DFT results

According to DFT-HSE06, a substitutional Co impurity at the Nb site (Co_Nb) in monoclinic Nb₂O₅ (space group C2/m, No. 12) (12.5% Co) (remark: doubtful) has a theoretical max. energy gap near E_F of 1.751 eV. Experiment gives undoped Nb2O5 (phase not stated) a band gap of 3.4 eV (approximate).
According to DFT (LDA), a neutral missing Zr atom (v_Zr) in trigonal ZrMoS₂Te₂ (space group P3m1, No. 156) (24-atom cell) has a density of states N(E) averaged over approximately E_F ± 0.4 eV of 0.291 states/eV per atom.
According to DFT (LDA), tetragonal Fe₂PtPdNi₂ (101) (space group P4/mmm, No. 123) (5.1 Å film) has a work function of 4.81 eV.
At the PET-MAD-S 1.6 (machine-learned potential) level, tetragonal CaAuBi₂ (space group P4/nmm, No. 129) (remark: without LO-TO splitting) shows a top zone-centre optical mode of 157 cm-1.
According to DFT-r2SCAN, a substitutional Au impurity at the Ni site (Au_Ni) (10-fold site) in orthorhombic CoNi₃GeSi₃ (space group Pmm2, No. 25) (1 in 12) has a density of states N(E) averaged over approximately E_F ± 0.4 eV of 0.197 states/eV per atom.
At the DFT (LDA) level, a neutral Ga-on-P antisite (site 7 of 7) in Ga6Al2P7Sb (space group P1) (32-atom cell) shows a theoretical max. energy gap near E_F of 0.453 eV and a theoretical E_gap (HOMO-LUMO) of 0.000 eV.
At the DFT-PBEsol level, a neutral N interstitial defect (Nᵢ) in cubic Mg₂Sc₆C (space group Fm3̄m, No. 225) (36-atom cell, from the pure elements) shows an E_form of -4.30 eV.
According to HISS, HgO (space group P3221) has a theoretical max. energy gap near E_F of 3.113 eV and a theoretical E_gap (HOMO-LUMO) of 3.113 eV. Experiment gives HgO (Pnma) a band gap of 2.2 eV (at an unstated temperature).
At the r2SCAN+SOC level, hexagonal MgLaPd (space group P6̄2m, No. 189) (remark: doubtful: it includes the strain energy of another functional's geometry) shows a formation energy per atom of -0.66 eV per atom.
According to PBEsol+DMFT, Cu3Au-type VPt₃ has a largest paramagnetic-state d-shell local moment at long times of 1.317 Bohr magnetons and a max. instantaneous d moment of 2.200 Bohr magnetons.
According to DFT-PBEsol, tetragonal Ca₂IrPd₃Sn₄ (space group P4̄m2, No. 115) has a density of states N(E) averaged over approximately E_F ± 0.4 eV of 0.454 states/eV per atom.
At the r2SCAN+D3(BJ) level, monoclinic In₃Al₂P₄As (100) (space group C2, No. 5) (18.2 Å film) shows a theoretical direct band gap of 1.085 eV.
At the SevenNet-l3i5 (machine-learned potential) level, hexagonal Mg₃Rh₂NiIn₃ (space group P6̄2m, No. 189) shows a Hill-averaged shear modulus G_H of 20.73 GPa, a Young's modulus E in the Hill approximation of 57.81 GPa, an elastic tensor component C11 of 143.1 GPa, an elastic tensor component C12 of 103.1 GPa, an elastic tensor component C13 of 77.43 GPa and an elastic tensor component C33 of 84.91 GPa.
At the N12-SX level, monoclinic Hf₅Te₈ (space group C2/m, No. 12) shows a density of states N(E) averaged over approximately E_F ± 0.4 eV of 0.349 states/eV per atom.
According to DFT-PBEsol, Sn substituting for Si (site 4 of 9) in Ge5Si9C2 (space group Pm) (1 in 18) has a substitution energy of 0.85 eV.
According to DFT-HSE06, tetragonal GaAl₄As₂Sb₃ (100) (space group I4̄m2, No. 119) (4.2 Å film) has a mean NN distance of 2.508 Å, a separation of the film's two opposite outermost atomic planes of 3.402 Å and a minimum atomic pair distance r_min of 2.389 Å.